Simulation summary

Ti3MoRe2 (space group Cmmm) by r²SCAN → compression modulus 217 GPa
Nd3Pd5Sn5 (space group C2/m), (20-1) surface by r²SCAN (remark: perhaps lowered by a distortion) → surface energy 0.95 J m⁻²
germanium telluride (space group Pnma) by HSE06 → calculated min. direct gap 0.82 eV
(110)-oriented ordered Hg0.75Zn0.25S surface (space group P-43m) by r²SCAN+rVV10 → surface energy 0.43 J m⁻²
Ba9Ca17PdO27 (space group P3m1) by PBEsol → ρ_calc 4.85 g/cm^3, ΔE vs. competing phases 118 meV atom⁻¹
Cu3NiO6 (space group Cmmm) by r²SCAN (remark: the magnetic order is undecided) → total magnetic moment per atom 0.22 μ_B/atom
MgP2N4 (space group I-4) by r²SCAN+rVV10 → ΔEf -0.91 eV/atom
zinc cyanamide (space group I-42d) by r²SCAN → mean atomic volume 13.1 Å^3/atom; vs experiment: volume = 13.16 Å³/atom (293 K, diffraction)
Li3Mg4Ga (space group R-3m) by r²SCAN → total magnetic moment per atom 0.00 μ_B/atom
V5Ge3 (space group I4/mcm), compare: elements by RPBE → volume calculated with the RPBE functional 14.18 Å^3/atom, formation energy computed using the RPBE functional -0.348 eV/atom, largest magnetic moment on any atom in GGA-RPBE 0.00 μB; vs experiment: formation enthalpy = -331.8 kJ/mol (tetragonal, 298 K); V5Ge3 (P63/mcm): volume = 14.23 Å³/atom (diffraction)
Sm3Ru2Ga3 (space group Cmcm) by r²SCAN (remark: 4f moments left out) → total magnetic moment per atom 0.00 μ_B/atom
RbSbSe2 (space group P-1) by DD-r²SCANH with spin-orbit coupling → difference between the lowest direct and fundamental band gaps (E_dir − Eg) in DD-r2SCANH 0.03 eV
(20-1)-oriented Co5Ir3 surface (space group C2/c) by r²SCAN → WF 5.10 eV
ordered TaGa1.5Al1.5 (space group P-4m2) by r²SCAN → compression modulus 145 GPa
BaAg2S2 (space group P-3m1) by r²SCAN+rVV10 → ρ_calc 5.86 g/cm^3, ΔE vs. competing phases 15 meV atom⁻¹, cohesive energy per atom 4.00 eV/atom
Hg3BeS4 (space group I-42m) by HSE06+D3 → total magnetic moment per atom 0.00 μ_B/atom
copper titanate (space group P-1) by r²SCAN+U → mean atomic volume 10.5 Å^3/atom
RhIr5 (space group Cmmm) by r²SCAN → G-modulus 225 GPa, tensile modulus 560 GPa
beta-NaFeO2-type zinc germanium nitride, interstitial Li by the study of a defect (r²SCAN, against HSE06's band edges) → ΔEf of the defect at midgap under optimal growth conditions for its formation 0.95 eV, ΔEf of the interstitial (EF at mid-gap, μ of the pure element) 0.02 eV
(11-2)-oriented Zr2NiGa3 surface (space group Cm), sites: 2 by RPA, on RPBE's structures → RPA adsorption energy of CO -1.84 eV
hafnium pentatelluride (space group Cmcm) by vdW-DF3-opt2 → mean atomic volume 33.0 Å^3/atom; vs experiment: volume = 32.95 Å³/atom (diffraction)
ordered Ba1.75Ca0.25NbVO6 (space group Cm) by r²SCAN+U → maximum on-site magnetic moment 1.47 μB, spontaneous magnetization 0.00 T, FM stabilisation energy against the most favourable competing order -16 meV per magnetic atom
(11-20)-oriented Ni2TiSi surface (space group P63/mmc), treated as non-magnetic by r²SCAN → WF 4.76 eV
MoSiB (space group Cmcm) by r²SCAN → mean atomic volume 10.9 Å^3/atom
MgZr3Zn4 (space group I4/mmm), (001) surface by the study of adsorption in HSE06+D4 (starting from r²SCAN's structures) → energy change on sulfur adsorption using the HSE06 hybrid functional with Grimme's D4 dispersion -3.46 eV
(102)-oriented NiIrGe2 surface (space group P21/m), treated as non-magnetic by r²SCAN → surface energy 1.62 J m⁻²
ZrAgCd (space group P63/mmc) by r²SCAN → compression modulus 102 GPa
Hg12Cd11BO24 (space group C2/m), (11-1) surface by r²SCAN → surface energy 0.15 J m⁻²
TaPd6In (space group P4/mmm) by r²SCAN → ΔEf -0.48 eV/atom
ordered CdSn0.5Si0.5P2 (space group I-4), Si-site B by r²SCAN, against HSE06's band edges → EC − ED 1.45 eV, acceptor level position above Ev 0.51 eV, ionisation energy of the defect's deepest level with respect to the closer band edge 0.51 eV
Mg16CuC24 (space group C2), treated as non-magnetic by r²SCAN → mean atomic volume 11.0 Å^3/atom
Pb16Zr12Ti3OsO48 (space group P1) by r²SCAN → ΔEf -2.57 eV/atom